First-principles data

Compound & Symmetry & observed & Functional & Remark & Maximum zone-center phonon frequency (no LO-TO splitting) [cm-1] \\
\hline
AlLi$_3$N$_2$ & Ia-3 & - & DFT-r2SCAN & without LO-TO splitting & 838 \\
Au$_3$K$_3$Sb$_2$ & R-3m & - & r2SCAN+rVV10 & without LO-TO splitting & 191 \\
SnCu$_2$F$_8$ & C2/m & - & DFT-r2SCAN & without LO-TO splitting & 608 \\
Ga$_2$Mn$_3$Ho$_3$Si & P-62m & - & DFT-r2SCAN & without LO-TO splitting & 302 \\
K$_2$O$_2$ & Cmce & highest zone-centre phonon = 762 cm⁻¹ (powder, Raman) & DFT-r2SCAN & without LO-TO splitting & 841 \\
Ca$_2$Sr$_2$P$_2$O & I4/mmm & - & DFT-r2SCAN & without LO-TO splitting & 412 \\
MnAg$_4$Te$_4$ & I-42m & - & r2SCAN+rVV10 & without LO-TO splitting & 172 \\
Bi$_2$GeO$_5$ & Cm & - & DFT-r2SCAN & without LO-TO splitting & 755 \\
ordered Ba$_{0.5}$Sr$_{0.5}$ZnOSe & P3m1 & - & DFT-r2SCAN & without LO-TO splitting & 598 \\
Sr$_2$O$_5$S & C2/m & - & DFT-r2SCAN & has imaginary modes; without LO-TO splitting & 1155 \\
MnAgAs$_2$O$_7$ & C2 & - & r2SCAN+U & without LO-TO splitting & 876 \\
SiC$_2$N$_6$H$_{12}$F$_6$ & C2/m & - & r2SCAN+rVV10 & without LO-TO splitting & 3569 \\
Ag2BiF6 & Pmn21 & - & DFT-r2SCAN & without LO-TO splitting & 386 \\
MoSc$_2$Sr$_3$O$_9$ & C2/m & - & DFT-r2SCAN & has imaginary modes; without LO-TO splitting & 820 \\
AlCl3 & C2/m & - & r2SCAN+rVV10 & without LO-TO splitting & 448 \\
Y$_2$S$_3$O$_{12}$ & R-3c & - & DFT-r2SCAN & without LO-TO splitting & 1264 \\
AgTaP2O6(P2O7) & P212121 & - & DFT-r2SCAN & has imaginary modes; without LO-TO splitting & 1337 \\
Heusler MnCo$_2$Sb & Fm-3m & - & DFT-r2SCAN & without LO-TO splitting & 240 \\
ordered AgAlSe$_{0.5}$S$_{1.5}$ & C2 & - & DFT-r2SCAN & without LO-TO splitting & 438 \\
Nb$_4$Ag$_2$O$_{11}$ & R-3c & - & DFT-r2SCAN & has imaginary modes; without LO-TO splitting & 850 \\
CuSeF6 & P-1 & - & DFT-r2SCAN & has imaginary modes; without LO-TO splitting & 539 \\
Ag$_2$AsOF$_5$ & Imm2 & - & DFT-r2SCAN & has imaginary modes; without LO-TO splitting & 812 \\
CaSeO$_4$ & I4$_1$/a & - & DFT-r2SCAN & without LO-TO splitting & 865 \\
SrAl2Se2S2 & Cccm & - & r2SCAN+rVV10 & without LO-TO splitting & 488 \\